Simulation summary

r2SCAN meta-GGA predicts that Cm<sub>3</sub>AsS<sub>2</sub> [Immm] has a mean atomic volume of 23.7 Å³ per atom. r2SCAN meta-GGA gives Ti<sub>9</sub>Cr<sub>4</sub>Fe [P6<sub>3</sub>/mmc] a mean atomic volume of 15.8 Å³ per atom. r2SCAN+U gives Li4Fe3Sn2V3O16 [P1] a mean atomic volume of 10.4 Å³ per atom. r2SCAN+rVV10 predicts that C12H16CaK2N12O16 [C2/m] has a mean atomic volume of 9.8 Å³ per atom. r2SCAN meta-GGA predicts that LaAg<sub>3</sub>Ga [Cmcm] has a mean atomic volume of 21.8 Å³ per atom. r2SCAN meta-GGA predicts that Ac3PN5 [I4/mcm] has a mean atomic volume of 15.9 Å³ per atom. r2SCAN meta-GGA gives Sr<sub>2</sub>Au<sub>6</sub>Ga [Fm-3m] a mean atomic volume of 22.4 Å³ per atom. r2SCAN meta-GGA gives Li<sub>8</sub>Sm<sub>7</sub>Ge<sub>10</sub> [Cmmm] a mean atomic volume of 19.8 Å³ per atom. Measurements on Li8Sm7Ge10 (Cmmm) find a volume of 19.68 Å³/atom (200 K, diffraction).